First-principles data

compound	symmetry	system	functional	remark	result	measured
Ta6WMo5	Immm	(001) surface, 6.8 Å film	r2SCAN meta-GGA	-	surface energy γ 2.99 J m⁻²	-
CoPtSe4	C2/m, monoclinic	freestanding sheet, 1L nanosheet	DFT-LDA	-	N(E) within ~0.2 eV of E_F 0.861 states/eV per atom	-
NaAlI4	I-4	(100) surface, 7.1 Å film	DFT-LDA	-	conduction band minimum below the vacuum level 2.76 eV	-
ZrNb3C4	R-3m, rhombohedral	B_C (next to 3 Nb and 3 Zr), on 1 of 16 sublattice sites	BEEF-vdW	-	N(E) within ~0.4 eV of E_F 0.349 states/eV per atom	-
BaAl2Ge2(100) slab	I4/mmm, tetragonal	film 4.3 angstroms in thickness	DFT (PBEsol)	doubtful	N(E) within ~0.2 eV of E_F 0.741 states/eV per atom	-
TaW2SnS8	-	Cl_S (next to 3 W) in a sheet, on 1 of 32 sublattice sites	r2SCAN meta-GGA	-	a 3.306 Å; unit-cell parameter b 11.69 Å; z_max − z_min of the atomic positions 3.209 Å; average distance from the dopant site to its 3 nearest neighbors 2.482 Å; relative change in area per atom -0.103 %	-
GeI2	P63mc	Pb substituting for Ge, 1 in 8	SevenNet-l3i5 (machine-learned potential)	doubtful: it includes the strain energy of another functional's geometry	substitution energy E_sub -0.86 eV	-
ordered InP0.4As0.6	Cm, monoclinic	-	HSE06 hybrid DFT	-	theoretical largest spacing between adjacent energy levels near the Fermi level 0.730 eV; theoretical ε(lowest unoccupied) − ε(highest occupied) 0.730 eV	InP0.4As0.6 (alloy, F-43m): band gap = 0.79 eV (film, 77 K, photoluminescence)
Zr2Ta3Si4	P21/c, monoclinic	-	MACE-MPA-0 (machine-learned potential)	-	Hill shear modulus 112.6 GPa; polycrystalline Young's modulus (Hill) 282.7 GPa; Poisson's ratio ν_H in the Hill approximation 0.256; longitudinal sound velocity v_l (polycrystalline) 6.109 km s⁻¹; speed of sound (shear waves, polycrystal) 3.500 km s⁻¹; Debye temperature from elastic wave velocities 451.8 K	-
ordered Ga0.75Al0.25P	C2221, orthorhombic	Pb_Al, on 1 of 8 sublattice sites	DFT (PBEsol)	-	substitution energy E_sub 2.70 eV	-
MoAl4	Cm, monoclinic	Ag_Mo (11-fold site), on 1 of 6 sublattice sites	N12	-	substitution energy E_sub 1.58 eV	-
Ni2Zr3Ge4(010) slab	C2/m, monoclinic	film 8.0 angstroms in thickness	DFT (PBEsol)	-	electron work function 4.33 eV	-
Hf5In2	C2/m, monoclinic	-	MACE-MPA-0 (machine-learned potential)	-	Hill shear modulus 37.84 GPa; polycrystalline Young's modulus (Hill) 100.1 GPa; Poisson's ratio ν_H in the Hill approximation 0.323; longitudinal sound velocity v_l (polycrystalline) 3.469 km s⁻¹; speed of sound (shear waves, polycrystal) 1.775 km s⁻¹; Debye temperature from elastic wave velocities 210.8 K	-
AuOCl	R-3, rhombohedral	Cl_Au (q = 0), 36-atom supercell, referenced to the pure elements	r2SCAN meta-GGA	-	E_form 2.45 eV	-
Fe14GaGe	Cmmm, orthorhombic	-	r2SCAN meta-GGA	-	N(E) within ~0.4 eV of E_F 0.602 states/eV per atom; spin polarization around the Fermi energy -42.56 %; largest local magnetic moment (spin contribution) 2.848 Bohr magnetons	-
K2NaCdF6	I4/m	-	PET-MAD-S 1.6 (machine-learned potential)	-	formation enthalpy -2.58 eV/atom	-
C54 TiSi2	-	Mg_Si, on 1 of 24 sublattice sites	DFT (PBEsol)	-	N(E) within ~0.4 eV of E_F 0.420 states/eV per atom	-
Mg4Au3Ga	P4/mmm, tetragonal	Si_Ga, on 1 of 4 sublattice sites	HSE06 hybrid DFT	doubtful: it includes the strain energy of another functional's geometry	substitution energy E_sub 0.83 eV	-
Ga4AlN2P3(11-20) slab	R3m, rhombohedral	film 3.6 angstroms in thickness	DFT (PBEsol)	-	ionization potential (IP) 5.80 eV	-
Cr3HfTi2N6	P3m1	-	r2SCAN meta-GGA	-	N(E) within ~0.4 eV of E_F 0.277 states/eV per atom; spin polarization around the Fermi energy -7.27 %; largest local magnetic moment (spin contribution) 2.537 Bohr magnetons	-
HfSi2O6	C2/c, monoclinic	-	SevenNet-0 (machine-learned potential)	-	bulk modulus B 96 GPa	-
Cu4Ge	P4/nbm	-	DFT (PBEsol)	-	bulk modulus B 132 GPa	-
CrB2	R-3m	(11-20) surface, 7.2 Å film	DFT (PBEsol)	-	magnetization M 0.16 μB per atom	-
La2CrO6(001) slab	C2/c, monoclinic	film 12.0 angstroms in thickness	optB88-vdW	doubtful: it includes the strain energy of another functional's geometry	surface energy γ 0.92 J m⁻²	-
SrMnSb2(100) slab	P4/nmm, tetragonal	film 8.7 angstroms in thickness	DFT (PBEsol)	not the ground state	⟨d_NN⟩ 2.806 Å; height difference between the highest and lowest nuclei in the film 6.467 Å; separation of the closest pair of atoms 2.521 Å	-
Cd2SnO4	Pbam, orthorhombic	Pb_Cd, on 1 of 8 sublattice sites	GW (G0W0 from HSE06)	-	theoretical largest spacing between adjacent energy levels near the Fermi level 2.382 eV; theoretical ε(lowest unoccupied) − ε(highest occupied) 2.382 eV	-
Ba3HfSn2O9	P-3m1, trigonal	-	GW (G0W0 from PBEsol)	-	theoretical largest spacing between adjacent energy levels near the Fermi level 4.168 eV; theoretical ε(lowest unoccupied) − ε(highest occupied) 4.168 eV	-
ordered CdS0.2Se0.8	I-4, tetragonal	-	DFT (PBEsol)	-	hole effective mass (harmonic mean over directions) 0.159 m₀; Hill shear modulus 15.85 GPa; polycrystalline Young's modulus (Hill) 43.31 GPa; C11 70.92 GPa; C12 42.71 GPa	-
Zr2IrZn(100) slab	P21/m, monoclinic	film 10.1 angstroms in thickness	SG4	doubtful: it includes the strain energy of another functional's geometry	surface energy γ 1.73 J m⁻²	-
AlB2N3	Pm, monoclinic	Sb_N (site 4 of 6), on 1 of 36 sublattice sites	DFT-LDA	doubtful: it includes the strain energy of another functional's geometry	substitution energy E_sub 11.19 eV	-
ordered InP0.75Sb0.25(11-20) slab	R3m, rhombohedral	film 10.7 angstroms in thickness	SCAN+rVV10	-	ionization potential (IP) 5.02 eV	-
ordered Mg0.4Zn0.6Se0.4Te0.6	R3m, rhombohedral	-	HSE06 hybrid DFT	-	cell volume per atom 28.1 Å3/atom	-